DFT results

alpha-cobalt (No. 194) was studied in PBE+D2 (remark: doubtful), where its Fermi-surface average of v_F equals 3.535 10⁵ m/s.
gallium nitride was studied in DFT (LDA), where its atomic volume equals 11.2 Å^3/atom. When it is measured, the volume is 11.52 Å³/atom (diffraction).
Within HSE06@PBE, the ferroelectric lithium niobate (11-20) surface (No. 161) (slab thickness = 5.1 Å) is found to have an electron affinity of 2.01 eV. Experiment gives LiNbO3 (R3c) an electron affinity of 1.5 eV.
HfTiSi2 (No. 11) was studied in DFT-r2SCAN, where its E_f equals -0.81 eV atom⁻¹.
Within DFT-PBE, a silicon substitutional on aluminum in AlGaP2 (No. 115) (on 1 of 8 sublattice sites) is found to have a lattice parameter a of 3.870 angstrom, a length of lattice vector c of 5.522 angstrom, a mean dopant-site bond length (CN = 4) of 2.292 angstrom and a relative change in volume per atom of -0.987 %.
Li substituting for Mg in SrMg2As2 (P-3m1) (under -3% of biaxial strain in the (0001) plane (on the ordered crystal's own axes), 1 in 12) was studied in SCAN (remark: doubtful: it includes the strain energy of another functional's geometry), where its substitution energy E_sub equals 0.93 eV.
the B1 niobium carbide (001) surface (slab thickness = 9.0 Å) was studied in DFT-PBE, where its mean distance to the closest neighbouring atom equals 2.144 angstrom, its extent of the slab's atomic coordinates along the surface normal equals 6.799 angstrom and its minimum nearest-neighbour distance equals 2.049 angstrom.
Ge5Si3C4 (No. 6) was studied in DFT-PBE, where its lattice parameter a equals 6.093 angstrom, its length of lattice vector b equals 3.472 angstrom, its length of lattice vector c equals 8.549 angstrom and its conventional-cell β equals 90.48 deg.
Within DFT (LDA), the CoCuAl2 (110) surface (No. 123) (slab thickness = 4.0 Å) (remark: doubtful: it includes the strain energy of another functional's geometry) is found to have a surface energy of 2.19 J/m2.
Within DFT-PBEsol, a neutral barium vacancy in Ba2ScTaO6 (No. 123) (30-atom supercell, referenced to the pure elements) (remark: doubtful) is found to have a formation enthalpy of 8.54 eV.
Within PET-OMat-S+D3(BJ) (machine-learned potential), InGa2Se3 (Cm) is found to have an atomic volume of 26.1 Å^3/atom.
Within DFT-HSE06, a sheet of AlP is found to have a theoretical band gap of 3.20 eV.
Within optB88-vdW, Fe2CoPd (No. 63) is found to have a total magnetic moment per atom of 1.84 μ_B/atom.
Within DFT-PBE, the Cu2Zn (100) surface (No. 12) (slab thickness = 3.9 Å) is found to have a mean distance to the closest neighbouring atom of 2.501 angstrom, an extent of the slab's atomic coordinates along the surface normal of 2.652 angstrom and a minimum nearest-neighbour distance of 2.480 angstrom.
Within DFT-PBEsol, an atomically thin sheet of TaMoS2Se2 (No. 6) (1L nanosheet) is found to have a vacuum work function of 5.68 eV.
Na2CdSnS4 (No. 121) was studied in DFT-r2SCAN, where its theoretical band gap equals 2.51 eV.
Within PET-OMAD-S (machine-learned potential), GaVC2 (P3m1) is found to have an elastic tensor component C44 of 35.40 GPa.
lanthanum tritelluride (No. 63) was studied in PBE+D3(BJ), where its atomic volume equals 31.1 Å^3/atom.
Within DFT-PBE, the (001) surface of TiRuSi (Pnma) (7.2 Å film) is found to have a theoretical band gap of 0.00 eV.
I substituting for Te (next to 1 Hf and 2 Zr) in a sheet of HfZrNbTe6 (1 in 18) was studied in DFT-r2SCAN (remark: doubtful: it includes the strain energy of another functional's geometry), where its substitution energy E_sub equals -0.20 eV.
the Li2HCl (11-20) surface (No. 166) (slab thickness = 5.0 Å) was studied in DFT-PBE, where its valence band maximum below the vacuum level equals 5.20 eV.
An atomically thin sheet of HfSeTe (No. 156) (3-layer) was studied in PW91 (remark: doubtful), where its vacuum work function equals 4.91 eV.
Within WC, In3GaSbP3 (No. 160) is found to have an atomic volume of 26.1 Å^3/atom.
Within DFT-PBEsol, CSi3 (No. 160) is found to have a lattice parameter a of 3.298 angstrom, a length of lattice vector c of 18.07 angstrom, a ρ_calc of 2.817 g/cc, a mean distance to the closest neighbouring atom of 2.015 angstrom and a minimum nearest-neighbour distance of 1.909 angstrom.